How well do first-principles methods describe TlBS2 (R-3m)?

Volume: calculated: r²SCAN+rVV10 20.47 Å³/atom; r²SCAN 21.39 Å³/atom | expt.: 20.49 Å³/atom (diffraction)